## PbZn3S4 (P-43m)
r2SCAN results
remark: without LO-TO splitting
maximum zone-center phonon frequency (no LO-TO splitting): 308 cm^-1

## WMnFeAl (F$\bar{4}$3m)
HSE06 results
remark: without LO-TO splitting
maximum zone-center phonon frequency (no LO-TO splitting): 367 cm^-1

## OsSi4P4 (P1), -1.5% uniaxial strain along [010]
PBEsol results
remark: without LO-TO splitting
maximum zone-center phonon frequency (no LO-TO splitting): 526 cm^-1

## fluorite-type platinum dialuminide, [001], [110] shear strain component = +1.12%
r2SCAN results
remark: without LO-TO splitting
maximum zone-center phonon frequency (no LO-TO splitting): 297 cm^-1

## BaCu$_2$GeS$_3$Se (P1), biaxial ε$_∥$ = -2%, (100) plane
PBEsol results
remark: without LO-TO splitting
maximum zone-center phonon frequency (no LO-TO splitting): 386 cm^-1

## Cs2P2SO5 (Imm2)
r2SCAN results
remark: without LO-TO splitting
maximum zone-center phonon frequency (no LO-TO splitting): 1255 cm^-1

## RuO$_4$ (ruthenium tetraoxide) (C2/c), under an applied pressure of 6 GPa
r2SCAN+D3(BJ) results
remark: without LO-TO splitting
maximum zone-center phonon frequency (no LO-TO splitting): 1002 cm^-1

## K$_2$SnH$_6$ (P$\bar{3}$m1)
r2SCAN+D3(BJ) results
remark: without LO-TO splitting
maximum zone-center phonon frequency (no LO-TO splitting): 1622 cm^-1

## WRh (P4/mmm)
PBEsol results
remark: without LO-TO splitting
maximum zone-center phonon frequency (no LO-TO splitting): 187 cm^-1

## Cs$_2$SrF$_4$ (I4/mmm), biaxial ε$_∥$ = -0.5%, (001) plane
PBEsol results
remark: without LO-TO splitting
maximum zone-center phonon frequency (no LO-TO splitting): 372 cm^-1

## wurtzite AlN (P63mc)
r2SCAN results
remark: without LO-TO splitting
maximum zone-center phonon frequency (no LO-TO splitting): 743 cm^-1
observed: AlN (F-43m): highest zone-centre phonon 646 cm⁻¹ (film, infrared spectroscopic ellipsometry)

## ordered Ba$_{0.5}$Ca$_{0.5}$C$_2$N$_2$S$_2$ (C2)
PBEsol results
remark: without LO-TO splitting
maximum zone-center phonon frequency (no LO-TO splitting): 2054 cm^-1

## Pd5Hg (Cmmm)
r2SCAN results
remark: without LO-TO splitting
maximum zone-center phonon frequency (no LO-TO splitting): 195 cm^-1

## KRhF6 (R-3), at 20 GPa
HSE06 results
remark: without LO-TO splitting
maximum zone-center phonon frequency (no LO-TO splitting): 716 cm^-1

## ordered Si$_{0.25}$Ge$_{0.75}$ (R3m), under biaxial strain of +3% in the (0001) plane, other dimensions fixed
PBEsol results
remark: without LO-TO splitting
maximum zone-center phonon frequency (no LO-TO splitting): 374 cm^-1

## AuNi7 (Fm-3m)
PET-OMat-S (machine-learned potential) results
remark: without LO-TO splitting
maximum zone-center phonon frequency (no LO-TO splitting): 297 cm^-1

## V$_2$Zn$_5$Pt (C222)
r2SCAN results
remark: without LO-TO splitting
maximum zone-center phonon frequency (no LO-TO splitting): 252 cm^-1

## SrCu$_3$O$_4$ (Cmmm), uniaxially strained by -1.5% along [010]
PBEsol results
remark: doubtful; without LO-TO splitting
maximum zone-center phonon frequency (no LO-TO splitting): 560 cm^-1

## NaLuS2 (R-3m), +3% biaxial strain in the (0001) plane
PBEsol results
remark: without LO-TO splitting
maximum zone-center phonon frequency (no LO-TO splitting): 268 cm^-1

## La2ZnHfO6 (R-3)
MACE-MPA-0 (machine-learned potential) results
remark: without LO-TO splitting
maximum zone-center phonon frequency (no LO-TO splitting): 679 cm^-1

## TiPtCu (P4/nmm)
MACE-MPA-0 (machine-learned potential) results
remark: without LO-TO splitting
maximum zone-center phonon frequency (no LO-TO splitting): 256 cm^-1

## MgSnBr$_6$ (R$\bar{3}$)
r2SCAN results
remark: without LO-TO splitting
maximum zone-center phonon frequency (no LO-TO splitting): 221 cm^-1

## HP3-silicon(IV) sulfide, biaxial ε$_∥$ = -0.8%, (110) plane
r2SCAN results
remark: without LO-TO splitting
maximum zone-center phonon frequency (no LO-TO splitting): 550 cm^-1
observed: unstrained SiS2 (bulk chain structure of edge-sharing tetrahedra, Ibam): highest zone-centre phonon 630 cm⁻¹ (Raman)

## Cd2HfSnO6 (R3), -3% biaxial strain in the (0001) plane
PBEsol results
remark: without LO-TO splitting
maximum zone-center phonon frequency (no LO-TO splitting): 757 cm^-1

## ordered ZnS$_{0.8}$Se$_{0.2}$ (I$\bar{4}$)
Stillinger-Weber (force field) results
remark: without LO-TO splitting
maximum zone-center phonon frequency (no LO-TO splitting): 460 cm^-1

## Ca$_3$PtO$_4$ (I4/mmm)
r2SCAN results
remark: without LO-TO splitting
maximum zone-center phonon frequency (no LO-TO splitting): 737 cm^-1

## GeSiO$_3$ (R$\bar{3}$)
HSE06 results
remark: without LO-TO splitting
maximum zone-center phonon frequency (no LO-TO splitting): 824 cm^-1

## Ti$_6$CN$_5$ (P$\bar{3}$1m)
PET-MAD-S 1.6 (machine-learned potential) results
remark: without LO-TO splitting
maximum zone-center phonon frequency (no LO-TO splitting): 723 cm^-1

## In2Ga2S3Se (Cm), +3% biaxial strain in the (100) plane
r2SCAN+D3(BJ) results
remark: without LO-TO splitting
maximum zone-center phonon frequency (no LO-TO splitting): 322 cm^-1

## TiSnPtS$_6$ (R3), under an applied pressure of 2 GPa
PET-MAD-S 1.6+D3(BJ) (machine-learned potential) results
remark: without LO-TO splitting
maximum zone-center phonon frequency (no LO-TO splitting): 345 cm^-1

## Hf3Rh6Zn2Ga (Immm), at 15 GPa
PET-OMAD-S (machine-learned potential) results
remark: without LO-TO splitting
maximum zone-center phonon frequency (no LO-TO splitting): 236 cm^-1

## Ag$_2$CdGeTe$_2$Se$_2$ (C2), biaxial ε$_∥$ = -1.5%, (100) plane
r2SCAN results
remark: without LO-TO splitting
maximum zone-center phonon frequency (no LO-TO splitting): 258 cm^-1